First-principles data

| crystal | space group | case | method | remark | result | observed |
|---|---|---|---|---|---|---|
| As3 Bi1 Ni4 | Imm2, No. 44 | - | LDA | doubtful: it includes the strain energy of another functional's geometry | energy of formation -0.19 eV per atom | - |
| wolframite-type MgWO4 | - | (010) face, 11.5 Å thick layer | PBEsol | - | electron affinity 3.67 eV | - |
| Li2 O1 | Fm-3m, No. 225 | (111) face, 5.3 Å thick layer | PBE | - | surface energy 0.53 J/m² | - |
| 4H-SiC | P6_3mc, No. 186 | (10-10) face, d_slab = 10.7 Å, hydrogen termination | HSE06 | - | electron affinity 2.05 eV | - |
| rutile CrO2 | P4_2/mnm, No. 136 | (100) face, 8.8 Å thick layer | PBEsol | - | work function 6.02 eV | - |
| Al1 B2 N3 | I-4m2, No. 119 | (100) face, 6.8 Å thick layer | PBE | - | theoretical smallest direct gap 1.474 eV | - |
| Ge3 Sb2 Se6 | Cm, No. 8 | Sn substituting for Sb (Sn_{Sb}) (site 1 of 2), 1/6 substitution | r2SCAN+rVV10 | - | density of states within about 0.4 eV of the Fermi level 0.127 states/eV per atom | - |
| Bi2O2S | I4/mmm | (101) surface, 7.3 Å film | PBE+D3(BJ) | - | ionization potential 4.86 eV | - |
| orthorhombic tridymite (SiO2) | C222_1, No. 20 | (110) face, 8.8 Å thick layer | PBE+D3(BJ) | doubtful: it includes the strain energy of another functional's geometry | surface energy 1.57 J/m² | SiO2 (amorphous): mean surface energy = 0.27 J/m² (surface enthalpy) |
| Rb2PdC2 | P-3m1 | (11-20) surface, 8.0 Å film | PBE | - | ionization potential 2.65 eV | - |
| B3 Ga1 In2 N3 P3 | P31m, No. 157 | - | r2SCAN | - | mean electron mass 0.20 electron masses | - |
| zinc-blende GaBi | F-43m | (110) surface, 4.6 Å film | WC | - | ionization potential 4.25 eV | - |
| ordered GaP0.4As0.6 | R3m, No. 160 | (11-20) face, 4.0 Å thick layer | PBE | - | mean distance to the nearest neighbour 2.373 Å; distance between the film's outermost nuclei 2.621 Å; shortest distance between two atoms 2.310 Å | - |
| Hf1 S4 Sn1 | C2/m, No. 12 | free-standing 2D crystal, 1-layer-thick film | PBE+D3(BJ) | - | electron affinity 6.20 eV | - |
| Bi2 Tl1 | P6/mmm, No. 191 | - | PBE | - | lattice constant a 5.722 Å; lattice constant c 3.464 Å; density 10.52 g/cm³; mean distance to the nearest neighbour 3.357 Å; shortest distance between two atoms 3.304 Å | a = 5.68, c = 3.37 Å (hexagonal AlB2-type, powder XRD) |
| 4H-Ge | - | (0001) face, d_slab = 13.1 Å, hydrogen termination | vdW-DF-C09 | - | electron affinity 4.02 eV | - |
| MoSi2-type Au2Al | - | (001) face, 17.4 Å thick layer | r2SCAN | - | work function 4.86 eV | - |
| Ni2 Si1 Zn3 | Fd-3m, No. 227 | neutral interstitial N (N_{i}), 24-atom cell, chemical potentials of the pure elements | PBE | - | defect formation energy 2.19 eV | - |
| corundum-type In2O3 | R-3c | (0001) surface, 4.8 Å film | HSE06@PBE | - | electron affinity 4.06 eV | In2O3 (Ia-3): electron affinity = 4.5 eV |
| SiGe3C2O4 | C2 | - | rSCAN | - | theoretical band gap 2.17 eV | - |
| N1 Ti1 | - | (110) face, 7.4 Å thick layer | PBEsol | - | surface energy 3.06 J/m² | - |
| InGaAlBSb4 | Cm | Si substituting for Ga, 1 in 4 | PBE | - | density of states within about 0.4 eV of the Fermi level 0.152 states/eV per atom | - |
| ordered Na2Se0.5S2.5 | Cm, No. 8 | - | PBEsol | doubtful | hole mass (harmonic mean over directions) 1.159 m_e | - |
| Pb1 Se1 | - | (110)-oriented film, around 15 angstroms thick, outermost lead swapped out for tin | LDA | - | work function 4.94 eV | - |
| B4 Ta1 Zn1 | Pmmm, No. 47 | C substituting for B (C_{B}) (site 2 of 2), 12.5% C substitution | PBE | - | density of states within about 0.4 eV of the Fermi level 0.213 states/eV per atom | - |
| Ga4P3N | P-43m | - | LDA | - | volume 17.4 Å³ per atom | - |
| Co1 Ru1 Si1 | P-62m, No. 189 | - | revPBE | - | density of states within about 0.4 eV of the Fermi level 1.045 states/eV per atom; spin polarisation near the Fermi level -43.17 %; largest spin moment on one atom 1.358 μB | - |
| wurtzite ZnS | P63mc | (10-10) surface, 6.6 Å film | WC | - | surface energy 0.54 J/m² | - |
| Hf1 O8 Sn1 Zr2 | I-4, No. 82 | - | SevenNet-l3i5 (machine-learned potential) | - | highest zone-centre vibration of the computed cell 689.4 cm⁻¹ | - |
| orthorhombic CsPbBr3 | - | (010) face, 4.7 Å thick layer | PBEsol+D3 | - | surface energy 0.27 J/m² | - |
| Co1 Fe1 Ni1 | I4mm, No. 107 | (100) face, 5.0 Å thick layer | PBE | - | theoretical band gap 0.00 eV | - |
| hexagonal close-packed Zn | - | - | PBEsol | - | density of states within about 0.4 eV of the Fermi level 0.228 states/eV per atom | - |